Simulation summary

BiCsGeS4 (space group P21/c) / HSE / volume: 31 Å³/atom [experiment: volume = 28.72 Å³/atom (153 K, diffraction)]
cubic lanthanum dihydride / vdW-DF3-opt2 / volume: 15 Å³/atom [experiment: volume = 15.00 Å³/atom (diffraction)]
A15 Nb3Al (space group Pm-3n) / r²SCAN0 / volume: 17 Å³/atom
orthorhombic zinc silicon nitride (space group Pna21) / r²SCANh / volume: 10 Å³/atom
α-strontium phosphate (space group R-3m) / r²SCAN / volume: 13 Å³/atom [experiment: volume = 12.69 Å³/atom (diffraction)]
Mg4Nb2O9 (space group P-3c1) / r²SCANh / volume: 11 Å³/atom [experiment: volume = 10.79 Å³/atom (diffraction)]
fluorite-type In2Au / optB86b-vdW / volume: 24 Å³/atom [experiment: volume = 22.91 Å³/atom (diffraction)]
KEuGeS4 (space group P21) / r²SCAN+D4 / volume: 26 Å³/atom [experiment: volume = 25.33 Å³/atom (167 K, diffraction)]
chromium gallium carbide (Cr2GaC) (space group P63/mmc) / OFR2 / volume: 11 Å³/atom
Li2SiO3 (space group Cmc21) / AM05 / volume: 10 Å³/atom [experiment: volume = 9.83 Å³/atom (298 K, diffraction)]
bcc vanadium / GGA-PBEsol / volume: 13 Å³/atom [experiment: volume = 13.88 Å³/atom (diffraction)]
rhombohedral chromium tribromide / PBE+U / volume: 32 Å³/atom [experiment: volume = 25.74 Å³/atom (diffraction)]
Pt2Ho (space group Fd-3m) / AM05 / volume: 18 Å³/atom [experiment: volume = 18.23 Å³/atom (diffraction)]
chalcopyrite silver gallium telluride / r²SCAN / volume: 31 Å³/atom [experiment: volume = 29.51 Å³/atom (diffraction)]
AuLa (space group Pnma) / LAK / volume: 30 Å³/atom
MnCoNiLi3O6 (space group C2) / HSE / volume: 8 Å³/atom
Pb3BiP3O12 (space group Cc) / r²SCAN+D3 / volume: 15 Å³/atom
B2 GaRu / rVV10 / volume: 14 Å³/atom [experiment: volume = 13.64 Å³/atom (diffraction)]
Rh2Ho (space group Fd-3m) / revPBE+D3 / volume: 17 Å³/atom [experiment: volume = 17.06 Å³/atom (diffraction)]
Hg3Bi2S2Cl8 (space group C2/m) / PBE0 / volume: 28 Å³/atom [experiment: volume = 26.40 Å³/atom (293 K, diffraction)]
Pb3B3O10N (space group Pnma) / SCAN / volume: 13 Å³/atom [experiment: volume = 13.46 Å³/atom (293 K, diffraction)]
CrOCl (space group Pmmn) / r²SCAN0 / volume: 16 Å³/atom
Cu3Ba2O4Cl2 (space group I4/mmm) / SCAN / volume: 19 Å³/atom [experiment: volume = 19.10 Å³/atom (diffraction)]
orthorhombic chrome carbide / r²SCAN+rVV10 / volume: 9 Å³/atom [experiment: volume = 8.98 Å³/atom (diffraction)]
HgSb4S8 (space group C2/c) / AM05 / volume: 24 Å³/atom [experiment: volume = 24.23 Å³/atom (diffraction)]
h-holmium manganite / revTPSS / volume: 12 Å³/atom [experiment: volume = 12.43 Å³/atom (diffraction)]
FeCo2Si (space group Fm-3m) / DFT-LDA / volume: 10 Å³/atom
Cd6Yb (space group I23) / r²SCAN / volume: 23 Å³/atom [experiment: volume = 22.76 Å³/atom (diffraction)]
Ti4CdCu3O12 (space group Im-3) / PBE0 / volume: 10 Å³/atom [experiment: volume = 10.09 Å³/atom (diffraction)]
antifluorite potassium telluride / SCAN / volume: 45 Å³/atom [experiment: volume = 46.50 Å³/atom (diffraction)]
OsTe2 (space group Pa-3) / PBE0 / volume: 22 Å³/atom [experiment: volume = 21.81 Å³/atom (diffraction)]
Ru3Ba4O10 (space group Cmce) / optB88-vdW / volume: 15 Å³/atom